DFT results

HSE06 gives Al₂Ga₂N₃P in Cmm2 (+1.5% (001) biaxial strain) a volume of 13.1 Å³/atom. PBEsol gives AlPtSr₂ in R3m (ε_[11-20] = -1%, uniaxial) a volume of 32.8 Å³/atom. PBEsol predicts that GeN₂OSi in Cm has a volume of 12.9 Å³/atom. r2SCAN predicts that Al₂LaMg₆ in P4/mmm has a volume of 23.4 Å³/atom. PET-OMat-S (machine-learned potential) predicts that Al2BP3 in I-4m2 has a volume of 17.6 Å³/atom. PBEsol predicts that GeSi₃ in Cc (ε_[100] = +1.5%, uniaxial) has a volume of 18.7 Å³/atom. Tersoff (force field) gives wurtzite BeO in P63mc (at 4 GPa) a volume of 7.3 Å³/atom. Experiment gives BeO (P63mc) at ambient pressure a volume of 6.90 Å³/atom (diffraction). r2SCAN predicts that HgO in P6₃mc (remark: doubtful) has a volume of 17.1 Å³/atom. In the lab, HgO (Imm2) shows a volume of 16.13 Å³/atom (diffraction). r²SCAN+rVV10 gives MoS₈SnW₂ in P3m1 a volume of 19.1 Å³/atom. r2SCAN gives CuSn in P21/m a volume of 18.2 Å³/atom. When CuSn (P63/mmc) is measured, the volume is 19.33 Å³/atom (diffraction). MACE-MPA-0 (machine-learned potential) predicts that half-Heusler NbRuSb (-3.6% (001) biaxial strain) has a volume of 19.0 Å³/atom. vdW-DF-cx gives CuLaS₃Sn in P2₁/m (+1% (001) biaxial strain) a volume of 22.8 Å³/atom. HSE06+D3(BJ) predicts that Se₃Zr in P2₁/m (ε_[010] = +2%, uniaxial) has a volume of 22.7 Å³/atom. In experiments on unstrained Se3Zr (P21/m), the volume is 23.74 Å³/atom (diffraction). r²SCAN+D3(BJ) gives 2H-S₂Sn in P-3m1 (pressure: 4.5 GPa) a volume of 20.7 Å³/atom. LDA predicts that KRb3SeTe in R3m has a volume of 42.2 Å³/atom. r2SCAN predicts that Ga₂Se₃TeZn in P1 has a volume of 25.9 Å³/atom.